Computed values

beta-lithium nitridoborate, at 300 K by r²SCAN -> single-grain lattice thermal conductivity κl (a axis, 100 nm grain) 2.6 W/(m·K), κL along b in a single 100 nm grain 1.9 W/(m·K), intragrain lattice thermal conductivity along c for a grain size of 100 nm 2.5 W/(m·K)
CaGa2P2 (P63/mmc) by r²SCAN -> cell volume per atom 20.9 A^3/atom
ReO2 (rhenium dioxide) (Pbcn) by r²SCAN -> phonon band center 427 cm^-1, Debye temperature ΘD based on the mean phonon frequency ⟨ω⟩ 818 K, largest frequency gap in the phonon band structure 60 cm^-1, zero-point vibrational energy (ZPVE) 79.3 meV atom⁻¹, cV(298 K) 0.240 J g⁻¹ K⁻¹ [expt.: Debye temperature = 560 K (by low-temperature heat capacity, on a single crystal)]
Mg5(BO3)3F (Pnma) by r²SCAN -> average frequency weighted by the Mg partial VDOS 331 cm^-1, average frequency weighted by the B partial VDOS 901 cm^-1, average frequency weighted by the O partial VDOS 524 cm^-1, average frequency weighted by the F partial VDOS 328 cm^-1
LiCo6P4 (P-6m2) by r²SCAN -> nearest-neighbour bond length d(Co–P) 2.15 Å, nearest-neighbour bond length d(Li–P) 2.63 Å
MoSeS (molybdenum sulfide selenide) (P-3m1) by r²SCAN+rVV10 and r²SCAN -> effective LO phonon energy ħω_LO 35 meV
Sr2FeGaO5 (Cmc21) by r²SCAN+U -> single-axis rms displacement u_rms (Sr, 0 K) 0.039 Å, single-axis rms displacement u_rms (Fe, 0 K) 0.042 Å, single-axis rms displacement u_rms (Ga, 0 K) 0.038 Å, single-axis rms displacement u_rms (O, 0 K) 0.058 Å
Ag5(PO4)Se (P4/nmm), holes by r²SCAN with spin–orbit coupling (remark: The undoped crystal's own electrons and holes change the coefficient by 10 μV/K or more up to 10¹⁸ per cm³ at 600 K and up to 10¹⁹ at 900 K, and the second set's often at heavier doping and lower temperature too. Those values hang on the gap, and on giving electrons and holes the same relaxation time. r2SCAN usually makes a gap too narrow. HSE06 gives these bands a gap of 1.34 eV) -> Seebeck coefficient at 900 K and a carrier concentration of 1e+18 cm⁻³ 17 μV/K, Seebeck coefficient at 900 K and a carrier concentration of 1e+19 cm⁻³ 440 μV/K, Seebeck coefficient at 900 K and a carrier concentration of 1e+20 cm⁻³ 325 μV/K, Seebeck coefficient at 900 K and a carrier concentration of 1e+21 cm⁻³ 142 μV/K
Sr3GeO (Imma), holes by HSE06 with spin–orbit coupling -> peak thermoelectric power factor per relaxation time at 300 K for a thermopower magnitude of 100 μV/K or more 4.2 ×10¹⁰ W/(m K² s)
InGa2F9 (P321), electrons in the conduction band by HSE06 with spin–orbit coupling -> Seebeck coefficient at 900 K and a carrier concentration of 1e+18 cm⁻³ -551 μV/K, Seebeck coefficient at 900 K and a carrier concentration of 1e+19 cm⁻³ -354 μV/K, Seebeck coefficient at 900 K and a carrier concentration of 1e+20 cm⁻³ -170 μV/K
NaNbN2 (R-3m), holes by HSE06 with spin–orbit coupling -> Seebeck coefficient at 300 K and a carrier concentration of 1e+18 cm⁻³ 506 μV/K, Seebeck coefficient at 300 K and a carrier concentration of 1e+19 cm⁻³ 314 μV/K, Seebeck coefficient at 300 K and a carrier concentration of 1e+20 cm⁻³ 150 μV/K, Seebeck coefficient at 300 K and a carrier concentration of 1e+21 cm⁻³ 56 μV/K
MnGaSe3 (Pnma), at 300 K by r²SCAN (remark: metallic, and in good metals electrons carry most of the heat; the lattice part leaves out scattering by electrons, so may be too high) -> single-grain lattice thermal conductivity κl (a axis, 100 nm grain) 0.77 W/(m·K), κL along b in a single 100 nm grain 3.1 W/(m·K), intragrain lattice thermal conductivity along c for a grain size of 100 nm 0.61 W/(m·K)